According to RPA, on RPBE's structures, the BaPt2Al (100) surface (Pmmn) has an adsorption energy ΔE_ads of H at the random-phase approximation (RPA) level of -0.52 eV, an adsorption energy of CO in the random phase approximation of -1.28 eV and a RPA adsorption energy of H relative to that of CO of 0.76 eV.
At the r2SCAN+rVV10 level, Ca2Cu3Zn2 (Cmcm) shows a compression modulus of 67 GPa.
According to r2SCAN, LiCd2InS4 (Cm) has a formation energy of the most stable exchange antisite pair of 0.01 eV.
According to r2SCAN+rVV10, Mg4Se3S (R3m) has a shear modulus of 18 GPa and a Young's modulus E of 48 GPa.
At the r2SCAN+rVV10 level, the PbCu2S2 (001) surface (Pnma) shows a specific surface energy of 0.54 J m⁻².
At the r2SCAN level, a neutral vacant Cu site in stannite Cu2CdSnSe4 (I-42m) shows a vacancy-induced change in total magnetic moment of 0.00 μB.
At the r2SCAN+rVV10 level, YInTe3 (R3m) shows a net magnetization of 0.00 Bohr magnetons per atom.
At the r2SCAN level, Ir2BeAl (Fm-3m) shows a V/N of 12.2 Å³ per atom.
At the r2SCAN level, Sc4TeS2 (R-3m) shows a ΔE_f of -1.55 eV per atom.
At the r2SCAN level, cubic perovskite EuTiO3 (remark: the magnetic order is undecided) shows a highest magnetic moment on any atom of 6.68 μB, a volume magnetization μ_0M of 0.00 T, an absolute spin polarisation at the Fermi level of 0.00 % and a ferromagnetic stabilization energy relative to the lowest competing magnetic order of -4 meV per magnetic atom. Measurements on EuTiO3 (I4/mcm) find a saturation moment per atom of 1.386 μB (powder, in a saturating field, 1.3 K, saturation magnetisation above 1.4 T).
According to r2SCAN, the Nb2Al3 (105) surface (I4/mmm) has a specific surface energy of 1.47 J m⁻².
According to r2SCAN+rVV10, CTe2 (I-42d) has a V/N of 24.6 Å³ per atom.